CaMg5 in P6/mmm; r2SCAN (remark: metallic, and in good metals electrons carry most of the heat); bulk modulus divided by modulus of rigidity: 1.38; longitudinal wave speed cL: 6.23 km s⁻¹; shear sound velocity: 3.79 km s⁻¹; mean sound speed: 4.19 km s⁻¹; Debye temperature: 418 K; κ_min: 0.86 W m⁻¹ K⁻¹
hexagonal GdCl3; r2SCAN; bulk modulus divided by modulus of rigidity: 1.93; longitudinal wave speed cL: 3.82 km s⁻¹; shear sound velocity: 2.12 km s⁻¹; mean sound speed: 2.36 km s⁻¹; Debye temperature: 242 K; κ_min: 0.53 W m⁻¹ K⁻¹
AgS2O7 in P-1; r2SCAN; bulk modulus divided by modulus of rigidity: 3.02; longitudinal wave speed cL: 3.80 km s⁻¹; shear sound velocity: 1.82 km s⁻¹; mean sound speed: 2.05 km s⁻¹; Debye temperature: 246 K; κ_min: 0.67 W m⁻¹ K⁻¹
Sr2Pd6Sb3 in P-62m; r2SCAN (remark: metallic, and in good metals electrons carry most of the heat); bulk modulus divided by modulus of rigidity: 3.11; longitudinal wave speed cL: 3.82 km s⁻¹; shear sound velocity: 1.81 km s⁻¹; mean sound speed: 2.04 km s⁻¹; Debye temperature: 217 K; κ_min: 0.53 W m⁻¹ K⁻¹
Mn3CrTe8 in R-3m; r²SCAN+rVV10 (remark: metallic, and in good metals electrons carry most of the heat); bulk modulus divided by modulus of rigidity: 2.43; longitudinal wave speed cL: 2.74 km s⁻¹; shear sound velocity: 1.41 km s⁻¹; mean sound speed: 1.58 km s⁻¹; Debye temperature: 157 K; κ_min: 0.34 W m⁻¹ K⁻¹
Zn2MnO4 in P4322; r²SCAN+U; bulk modulus divided by modulus of rigidity: 2.57; longitudinal wave speed cL: 6.98 km s⁻¹; shear sound velocity: 3.53 km s⁻¹; mean sound speed: 3.96 km s⁻¹; Debye temperature: 541 K; κ_min: 1.6 W m⁻¹ K⁻¹
W5Pt3 in Cmmm; r2SCAN (remark: metallic, and in good metals electrons carry most of the heat); bulk modulus divided by modulus of rigidity: 2.27; longitudinal wave speed cL: 5.00 km s⁻¹; shear sound velocity: 2.64 km s⁻¹; mean sound speed: 2.95 km s⁻¹; Debye temperature: 353 K; κ_min: 0.92 W m⁻¹ K⁻¹
CaRh6SiAs3 in P-6m2; r2SCAN (remark: metallic, and in good metals electrons carry most of the heat); bulk modulus divided by modulus of rigidity: 2.47; longitudinal wave speed cL: 5.72 km s⁻¹; shear sound velocity: 2.94 km s⁻¹; mean sound speed: 3.29 km s⁻¹; Debye temperature: 395 K; κ_min: 1.1 W m⁻¹ K⁻¹
Sr4Mg3In in P4/mmm; r2SCAN (remark: metallic, and in good metals electrons carry most of the heat); bulk modulus divided by modulus of rigidity: 1.59; longitudinal wave speed cL: 3.68 km s⁻¹; shear sound velocity: 2.15 km s⁻¹; mean sound speed: 2.39 km s⁻¹; Debye temperature: 215 K; κ_min: 0.41 W m⁻¹ K⁻¹
Cs5FeO4 in P21/c; r²SCAN+U+rVV10; bulk modulus divided by modulus of rigidity: 2.55; longitudinal wave speed cL: 2.87 km s⁻¹; shear sound velocity: 1.46 km s⁻¹; mean sound speed: 1.63 km s⁻¹; Debye temperature: 166 K; κ_min: 0.37 W m⁻¹ K⁻¹
Pd4Cu5Al in P-1; r2SCAN (remark: metallic, and in good metals electrons carry most of the heat); bulk modulus divided by modulus of rigidity: 3.14; longitudinal wave speed cL: 4.99 km s⁻¹; shear sound velocity: 2.36 km s⁻¹; mean sound speed: 2.65 km s⁻¹; Debye temperature: 336 K; κ_min: 0.97 W m⁻¹ K⁻¹
Ba2RhAuGa in P4/nmm; r2SCAN (remark: metallic, and in good metals electrons carry most of the heat); bulk modulus divided by modulus of rigidity: 1.90; longitudinal wave speed cL: 2.74 km s⁻¹; shear sound velocity: 1.52 km s⁻¹; mean sound speed: 1.69 km s⁻¹; Debye temperature: 160 K; κ_min: 0.32 W m⁻¹ K⁻¹
Fe3Se4S2 in Pm; r2SCAN; bulk modulus divided by modulus of rigidity: 1.22; longitudinal wave speed cL: 6.52 km s⁻¹; shear sound velocity: 4.07 km s⁻¹; mean sound speed: 4.49 km s⁻¹; Debye temperature: 536 K; κ_min: 1.3 W m⁻¹ K⁻¹
TaNi4Pd in F-43m; r2SCAN (remark: metallic, and in good metals electrons carry most of the heat); bulk modulus divided by modulus of rigidity: 2.05; longitudinal wave speed cL: 5.78 km s⁻¹; shear sound velocity: 3.14 km s⁻¹; mean sound speed: 3.51 km s⁻¹; Debye temperature: 455 K; κ_min: 1.3 W m⁻¹ K⁻¹
ordered Ba0.8Ca0.2S in R-3m; r²SCAN+rVV10; bulk modulus divided by modulus of rigidity: 1.76; longitudinal wave speed cL: 4.60 km s⁻¹; shear sound velocity: 2.62 km s⁻¹; mean sound speed: 2.91 km s⁻¹; Debye temperature: 277 K; κ_min: 0.56 W m⁻¹ K⁻¹
La2Pt4InSi3 in P-4m2; r2SCAN (remark: metallic, and in good metals electrons carry most of the heat); bulk modulus divided by modulus of rigidity: 3.32; longitudinal wave speed cL: 4.29 km s⁻¹; shear sound velocity: 1.99 km s⁻¹; mean sound speed: 2.24 km s⁻¹; Debye temperature: 249 K; κ_min: 0.64 W m⁻¹ K⁻¹
BaSnO3 in R-3; r2SCAN; bulk modulus divided by modulus of rigidity: 2.60; longitudinal wave speed cL: 5.01 km s⁻¹; shear sound velocity: 2.53 km s⁻¹; mean sound speed: 2.83 km s⁻¹; Debye temperature: 333 K; κ_min: 0.88 W m⁻¹ K⁻¹; vs expt.: BaSnO3 (Pm-3m): longitudinal speed of sound 6.37 km/s (at 95% of full density, at room temperature, by ultrasonic pulse-echo, on a polycrystal), transverse speed of sound 3.81 km/s (at 95% of the theoretical density, at room temperature, by ultrasonic pulse-echo, on a sintered polycrystal), Debye temperature 497 K (single crystal, calorimetric, flux-grown, undoped)
Cr4N in I41md; r2SCAN (remark: metallic, and in good metals electrons carry most of the heat); bulk modulus divided by modulus of rigidity: 1.26; longitudinal wave speed cL: 6.23 km s⁻¹; shear sound velocity: 3.86 km s⁻¹; mean sound speed: 4.26 km s⁻¹; Debye temperature: 552 K; κ_min: 1.5 W m⁻¹ K⁻¹
Ca3La2Ir3O14 in C2/m; r2SCAN (remark: metallic, and in good metals electrons carry most of the heat); bulk modulus divided by modulus of rigidity: 2.01; longitudinal wave speed cL: 6.07 km s⁻¹; shear sound velocity: 3.32 km s⁻¹; mean sound speed: 3.70 km s⁻¹; Debye temperature: 466 K; κ_min: 1.3 W m⁻¹ K⁻¹
NiPtGa6 in C2/m; r2SCAN (remark: metallic, and in good metals electrons carry most of the heat); bulk modulus divided by modulus of rigidity: 3.00; longitudinal wave speed cL: 3.81 km s⁻¹; shear sound velocity: 1.83 km s⁻¹; mean sound speed: 2.06 km s⁻¹; Debye temperature: 239 K; κ_min: 0.63 W m⁻¹ K⁻¹
Ga4GeSb2Te in I-42m; r²SCAN+rVV10; bulk modulus divided by modulus of rigidity: 1.63; longitudinal wave speed cL: 4.28 km s⁻¹; shear sound velocity: 2.49 km s⁻¹; mean sound speed: 2.76 km s⁻¹; Debye temperature: 273 K; κ_min: 0.57 W m⁻¹ K⁻¹
Bi2ZnF12 in P-1; r²SCAN+rVV10; bulk modulus divided by modulus of rigidity: 1.54; longitudinal wave speed cL: 3.00 km s⁻¹; shear sound velocity: 1.77 km s⁻¹; mean sound speed: 1.96 km s⁻¹; Debye temperature: 246 K; κ_min: 0.65 W m⁻¹ K⁻¹
Mg12In6Al in R-3; r2SCAN (remark: metallic, and in good metals electrons carry most of the heat); bulk modulus divided by modulus of rigidity: 3.75; longitudinal wave speed cL: 3.82 km s⁻¹; shear sound velocity: 1.69 km s⁻¹; mean sound speed: 1.91 km s⁻¹; Debye temperature: 199 K; κ_min: 0.49 W m⁻¹ K⁻¹
CdSe2O5 in C2/c; r2SCAN; bulk modulus divided by modulus of rigidity: 2.38; longitudinal wave speed cL: 3.48 km s⁻¹; shear sound velocity: 1.81 km s⁻¹; mean sound speed: 2.02 km s⁻¹; Debye temperature: 243 K; κ_min: 0.64 W m⁻¹ K⁻¹